Simulation summary

HfNbO4 [Cmmm, no. 65]; DFT (PBE); density of states N(E) averaged over approximately EF ± 0.2 eV: 0.490 states/eV per atom; structural energy difference relative to the R-3m form: -108.5 meV atom⁻¹
Al2Cu [P-3m1], +1.2% biaxial strain in the (0001) plane; RPBE; density of states N(E) averaged over approximately EF ± 0.2 eV: 0.238 states/eV per atom; ⟨vF⟩: 10.22 10⁵ m/s
TaVMoSi6 [P2]; PW91; density of states N(E) averaged over approximately EF ± 0.2 eV: 0.403 states/eV per atom
Pb2HgTe3 [Immm, no. 71]; DFT (PBE) (remark: doubtful); density of states N(E) averaged over approximately EF ± 0.2 eV: 0.235 states/eV per atom
WTi4C5 [R-3m], -0.75% biaxial strain in the (0001) plane; DFT (PBEsol); density of states N(E) averaged over approximately EF ± 0.2 eV: 0.235 states/eV per atom; ΔE vs. the undeformed cell: 2.177 meV atom⁻¹; mean in-plane stress (negative in compression): -4.650 GPa
CoPdPt [I4mm, no. 107], using the CoPdNi cell parameters; DFT (PBE); density of states N(E) averaged over approximately EF ± 0.2 eV: 0.867 states/eV per atom; ⟨vF⟩: 4.251 10⁵ m/s; spin polarisation in the vicinity of the Fermi level: -55.22 %; highest spin magnetic moment among all atomic sites: 1.876 Bohr magnetons
B2 ruthenium monosilicide; DFT-LDA; density of states N(E) averaged over approximately EF ± 0.2 eV: 0.117 states/eV per atom; structural energy difference relative to the P213 form: -12.92 meV atom⁻¹
CuIn [P3m1, no. 156]; DFT (PBE) (remark: doubtful); density of states N(E) averaged over approximately EF ± 0.2 eV: 0.389 states/eV per atom; ⟨vF⟩: 8.723 10⁵ m/s
MgAl [P2/m, no. 10], ε = +1% along [001], all other strain components zero; r2SCAN meta-GGA; density of states N(E) averaged over approximately EF ± 0.2 eV: 0.425 states/eV per atom
PbTiCSn [Pmm2], at 3 GPa; r2SCAN meta-GGA; density of states N(E) averaged over approximately EF ± 0.2 eV: 0.518 states/eV per atom
zinc-blende tantalum(IV) carbide; DFT (PBE); density of states N(E) averaged over approximately EF ± 0.2 eV: 0.351 states/eV per atom; ⟨vF⟩: 7.030 10⁵ m/s; GH: 85.57 GPa; VRH-averaged elastic modulus E: 228.1 GPa; relative energy (rocksalt phase = 0): 543.1 meV atom⁻¹; vs observed: TaC (B1, Fm-3m): shear modulus = 220 GPa (300 K); TaC (Fm-3m): Young's modulus = 560 GPa
Zr2P [P-62m]; AM05; density of states N(E) averaged over approximately EF ± 0.2 eV: 0.677 states/eV per atom
Nb4C3N [Pm-3m, no. 221]; DFT (PBEsol) (remark: doubtful); density of states N(E) averaged over approximately EF ± 0.2 eV: 0.366 states/eV per atom
SrMnO3 [Pm-3m], at 4.5 GPa; rVV10; density of states N(E) averaged over approximately EF ± 0.2 eV: 0.384 states/eV per atom; spin polarisation in the vicinity of the Fermi level: 88.90 %; GH: 117.5 GPa; VRH-averaged elastic modulus E: 293.0 GPa; elastic stiffness coefficient c11: 344.2 GPa; elastic stiffness coefficient c12: 117.0 GPa
CsK [Pm-3m, no. 221]; DFT (PBEsol); density of states N(E) averaged over approximately EF ± 0.2 eV: 0.979 states/eV per atom; ⟨vF⟩: 4.296 10⁵ m/s
PbGe [F-43m, no. 216]; LAK; density of states N(E) averaged over approximately EF ± 0.2 eV: 0.168 states/eV per atom; ⟨vF⟩: 7.470 10⁵ m/s
ZnSnBi2 [R3m]; DFT (PBE); density of states N(E) averaged over approximately EF ± 0.2 eV: 0.172 states/eV per atom; ⟨vF⟩: 5.535 10⁵ m/s
TiMoAl4 [Amm2, no. 38]; optB88-vdW; density of states N(E) averaged over approximately EF ± 0.2 eV: 0.647 states/eV per atom
Pb2HfNbO6 [P4/mmm], +2.4% biaxial strain in the (110) plane; SCAN; density of states N(E) averaged over approximately EF ± 0.2 eV: 0.381 states/eV per atom
Sn3Bi2 [Pn-3m, no. 224]; DFT (PBEsol) (remark: doubtful: the k-mesh, or the interpolation on it, may be too coarse); density of states N(E) averaged over approximately EF ± 0.2 eV: 0.357 states/eV per atom
Zr2S3Te [P3m1, no. 156], -1.5% biaxial strain parallel to (0001); r2SCAN meta-GGA; density of states N(E) averaged over approximately EF ± 0.2 eV: 0.467 states/eV per atom
zinc-blende iron mononitride [F-43m, no. 216], +1.5% biaxial strain parallel to (001); DFT (PBE); density of states N(E) averaged over approximately EF ± 0.2 eV: 0.670 states/eV per atom; ⟨vF⟩: 3.557 10⁵ m/s; ΔE vs. the undeformed cell: 3.300 meV atom⁻¹; mean in-plane stress (negative in compression): 3.816 GPa
WTiSe3Te, isolated sheet, in-plane εxx = εyy = -1.5%; DFT (PBE); density of states N(E) averaged over approximately EF ± 0.2 eV: 0.558 states/eV per atom; ΔE vs. the undeformed cell: 5.703 meV atom⁻¹; mean in-plane stress (σxx + σyy)/2 (negative in compression): -1.729 N/m
MgSn [R-3m, no. 166]; DFT-LDA; density of states N(E) averaged over approximately EF ± 0.2 eV: 0.315 states/eV per atom; ⟨vF⟩: 12.66 10⁵ m/s
PtNi3Ge4 [Pm, no. 6], +2.25% biaxial strain parallel to (100); DFT (PBE); density of states N(E) averaged over approximately EF ± 0.2 eV: 0.375 states/eV per atom
Sc2In [P63/mmc, no. 194], -0.5% biaxial strain parallel to (11-20); DFT (PBE); density of states N(E) averaged over approximately EF ± 0.2 eV: 1.337 states/eV per atom; ΔE vs. the undeformed cell: 0.322 meV atom⁻¹; mean in-plane stress (negative in compression): -0.621 GPa
VSe2 (vanadium(IV) selenide), isolated sheet; optB88-vdW (remark: doubtful); density of states N(E) averaged over approximately EF ± 0.2 eV: 0.680 states/eV per atom; spin polarisation in the vicinity of the Fermi level: -14.18 %; highest spin magnetic moment among all atomic sites: 0.357 Bohr magnetons
rock-salt vanadium(III) nitride [Fm-3m, no. 225]; DFT (PBE); density of states N(E) averaged over approximately EF ± 0.2 eV: 0.866 states/eV per atom; ⟨vF⟩: 4.338 10⁵ m/s; GH: 162.6 GPa; VRH-averaged elastic modulus E: 416.3 GPa; elastic stiffness coefficient c11: 618.4 GPa; elastic stiffness coefficient c12: 164.7 GPa; vs observed: shear modulus = 142 GPa (NaCl type), Young's modulus = 380 GPa (cubic, 298 K); VN (Fm-3m): C11 = 533 GPa (film, line-focus acoustic microscopy); VN (cubic, Fm-3m): C12 = 142 GPa (epitaxial single-crystal film on MgO(001), 2.6 um thick, SAW velocity directional variation)
Lu3Sc5Te [P-62m, no. 189]; r2SCAN+SOC; density of states N(E) averaged over approximately EF ± 0.2 eV: 0.967 states/eV per atom
B2 nickel monoaluminide [Pm-3m, no. 221]; r2SCAN meta-GGA; density of states N(E) averaged over approximately EF ± 0.2 eV: 0.400 states/eV per atom
Zn4AsI5 [I4/mmm, no. 139]; vdW-DF-C09 (remark: doubtful); density of states N(E) averaged over approximately EF ± 0.2 eV: 0.235 states/eV per atom
half-Heusler CoMnSb [F-43m]; DFT (PBEsol); density of states N(E) averaged over approximately EF ± 0.2 eV: 0.530 states/eV per atom; ⟨vF⟩: 3.613 10⁵ m/s; spin polarisation in the vicinity of the Fermi level: 96.56 %; GH: 61.00 GPa; VRH-averaged elastic modulus E: 159.7 GPa; elastic stiffness coefficient c11: 223.9 GPa